Computed values

formula & space group & system & method & remark & theoretical band gap [eV] & lab value \\
\hline
ordered Ga$_{0.25}$Al$_{0.75}$Sb$_{0.75}$As$_{0.25}$ & Pmm2 & -1.5% (100) biaxial strain & PBE0-1/3 & - & 2.28 & - \\
ordered MgGe$_{0.5}$Si$_{0.5}$As$_{2}$ & I$\bar{4}$ & - & DD-r2SCANH & - & 1.97 & - \\
ordered CaZnS$_{1.25}$Se$_{0.75}$ & P3m1 & - & DFT-r2SCAN & - & 1.79 & - \\
CoMn$_{2}$Zn & P4mm & at p = 10 GPa & DFT-r2SCAN & - & 0.00 & - \\
ordered K$_{3}$AgI$_{0.5}$Br$_{1.5}$ & C2 & - & MS-B86bl & - & 2.35 & - \\
AsCdHgI$_{3}$Zn & Pm & - & DD-r2SCANH & - & 2.17 & - \\
Pt3NbSe2Te6 & P3m1 & - & r2SCAN+SOC & - & 0.00 & - \\
La$_{2}$MgO$_{6}$Si & I4/m & - & DD-r2SCANH & - & 5.72 & - \\
In$_{4}$O$_{5}$Te & C2/m & - & DFT-PBEsol & - & 0.00 & - \\
ordered BeS$_{0.2}$Se$_{0.8}$ & R3m & - & r2SCAN+D3(BJ)-ATM+SOC & - & 2.89 & - \\
CdMnS$_{2}$ & Pmm2 & - & evGW@r2SCAN & not the ground state & 1.81 & Mn0.5Cd0.5S (alloy): optical gap 2.24 eV (powder, direct-gap plot, (αhν)^2, diffuse reflectance Tauc plot) \\
Mg2LuAs2 & P-3m1 & - & DFT-HSE06 & - & 0.00 & - \\
Sn3As4 & I-43d & - & DFT-HSE06 & - & 0.50 & - \\
BaMg$_{2}$S$_{3}$ & Immm & - & DFT-HSE06 & - & 2.94 & - \\
N$_{2}$Zn & C2/m & in the HgN$_{2}$ lattice & MVS & - & 0.00 & - \\
antifluorite CMg$_{2}$ & - & -1.5% (001) biaxial strain & DD-r2SCANH & - & 1.70 & - \\
WGa2 & Cmcm & - & DFT-PBEsol & - & 0.00 & - \\
STeV & P3m1 & - & N12 & - & 0.00 & - \\
delta1-MoN & - & - & vdW-DF-cx & - & 0.00 & MoN (phase not stated): band gap 0 eV (a metal, no gap) \\
ordered MgSn$_{0.5}$Si$_{0.5}$As$_{2}$ & I$\bar{4}$ & - & DFT-HSE06 & - & 1.87 & - \\
CNSiZr & R3m & - & DFT-HSE06 & - & 0.00 & - \\
fluorite-type In$_{2}$Pt & - & - & LDA+SOC & - & 0.00 & - \\
Hf$_{3}$O$_{8}$Pb & Immm & - & DFT-HSE06 & - & 2.95 & - \\
InTe & R3m & -4.5% (0001) biaxial strain, out-of-plane dimension fixed & HSE06+D3(BJ) & - & 0.84 & unstrained InTe (tetragonal TlSe-type, I4/mcm): band gap 0.4 eV (77 K, scanning tunnelling spectroscopy) \\